Simulation summary

beta-GaAlO3 (C2/m), +3% uniaxial strain along [010], other dimensions held by DFT-PBE => average nearest-neighbor distance ⟨d_NN⟩ 1.833 Å, shortest bond length from Ga to its first coordination sphere 1.977 Å, d_max from Ga to its first coordination shell 2.140 Å
L21 FeRu2Si, lattice fixed to that of Ru2GeSi by DFT-PBE => total magnetic moment per atom 0.98 μ_B/atom
ZnMgO2 (No. 166) by DFT-PBEsol => harmonic average of the effective mass of holes over crystal directions 1.150 m0
InAlN2 (C2/m) by DFT (LDA) => calculated band gap E_g 1.34 eV [measured: Al0.5In0.5N (alloy, wurtzite, P63mc): optical gap = 2.56 eV (film, sputtered on sapphire, degenerate n-type 10^20-10^21 cm-3, Burstein-Moss shifted)]
TiSiC2 (No. 8), lattice fixed to that of HfSiC2 by DFT-PBEsol => harmonic average of the effective mass of holes over crystal directions 1.622 m0
TiNbRu4 (F-43m) by DFT (LDA) (remark: doubtful: it includes the strain energy of another functional's geometry) => ΔH_f -0.06 eV/atom
double perovskite MoZnBa2O6, (001)-plane biaxial strain: -1.5% by DFT-PBEsol => electron band mass 1.42 m0
SrTiO3 (Pm-3m), on the lattice of SrZrO3 by DFT-PBEsol => electron band mass 0.64 m0 [measured: unstrained SrTiO3 (I4/mcm): electron mass = 1.5 m_e (single crystal, quantum oscillations)]
CoVB2 (No. 119), at 2.5 GPa by PET-MAD-S 1.6 (machine-learned potential) => atomic volume 8.2 Å³ per atom
Ge4SSeTe2, sheet, +3.2% biaxial strain in its plane by rev-vdW-DF2 => E_strain 13.23 meV/atom, average in-plane stress σ_2D (+ tensile, − compressive) 2.736 N/m
AlGa2InO6 (No. 8) by RPBE (remark: doubtful: it includes the strain energy of another functional's geometry) => ΔH_f -1.87 eV/atom
Al2O3 (No. 36) by DFT-PBEsol => low-frequency dielectric constant 5.5 [measured: Al2O3 (phase not stated): static permittivity = 9]
Sn2CuAg (No. 156) by DFT-PBE => near-Fermi-level density of states (DOS, window half-width ≈ 0.2 eV) 0.439 states/eV per atom
Pb2SbAsTe5 (No. 156) by optB88-vdW => ΔH_f -0.21 eV/atom
zinc-blende GaSb (F-43m), +2.4% biaxial strain in the (110) plane by DFT (LDA) (remark: without LO-TO splitting) => top zone-centre optical mode 220 1/cm [measured: unstrained GaSb (zinc blende, F-43m): highest zone-centre phonon = 225.6 cm⁻¹ (Raman scattering)]
VHfS4, 2D sheet by DFT (LDA) => vacuum work function 5.88 eV
Ta2AsP (No. 44), (100)-plane biaxial strain: -0.8% by MACE-MPA-0 (machine-learned potential) => E_strain 2.457 meV/atom, direction-averaged in-plane stress σ_ip (positive for tension) -3.028 GPa
GeSi3C3Sn (No. 156) by PET-OMAD-S (machine-learned potential) => bulk modulus B 138 GPa
SbOF (No. 33) by PBE+D3(BJ) (remark: doubtful) => cell parameter a 6.011 Å, unit cell dimension c 4.442 Å
RuAg (P4/mmm) by PW91 => atomic volume 15.7 Å³ per atom
Li3Y (No. 225) by DFT-PBEsol => lowest zone-centre optic mode frequency (negative when imaginary) 222.3 1/cm
GeSi2N4 (No. 160), +2.4% [1-100] uniaxial strain, lateral dimensions fixed by DFT-PBE => electron band mass 0.38 m0
CuS (P42/mmc), -0.5% uniaxial strain along [110] by DFT-PBE => mean ε_trans 0.234 %
HfSSe (No. 156), +3.6% [11-20]/[1-100] shear strain by hybrid DFT (HSE06) => calculated band gap E_g 0.65 eV
Bi2AlIn (No. 38) by MACE-MPA-0 (machine-learned potential) => atomic volume 29.1 Å³ per atom
Ni4SiGe3 (No. 6), +2.4% [001]/[010] shear strain by DFT-PBEsol => near-Fermi-level density of states (DOS, window half-width ≈ 0.2 eV) 0.277 states/eV per atom, E_strain 2.073 meV/atom, shear stress 2.170 GPa
Fe9PtPd2 (Cmmm), +1.8% shear strain between [100] and [010] by DFT-PBEsol => near-Fermi-level density of states (DOS, window half-width ≈ 0.4 eV) 1.125 states/eV per atom, degree of spin polarisation around E_F -45.41 %, maximum local spin moment 2.646 μB, E_strain 0.244 meV/atom, shear stress 0.307 GPa
Bi2Pd4ZrCa (No. 166) by PET-MAD-S 1.6 (machine-learned potential) => atomic volume 20.6 Å³ per atom
TaMo3S4Se4 (P3m1), +2% biaxial strain in the (0001) plane by DFT (r2SCAN) => near-Fermi-level density of states (DOS, window half-width ≈ 0.4 eV) 0.199 states/eV per atom
Sn4S2SeTe (No. 6), (100)-plane biaxial strain: -1% by DFT (LDA) => harmonic average of the effective mass of holes over crystal directions 0.493 m0
SnO2 (No. 20) by PET-OMAD-S (machine-learned potential) => atomic volume 22.3 Å³ per atom [measured: SnO2 (P42/mnm): volume = 11.91 Å³/atom (diffraction)]
Hf2YKO6 (No. 123) by DFT-PBEsol => electron band mass 0.50 m0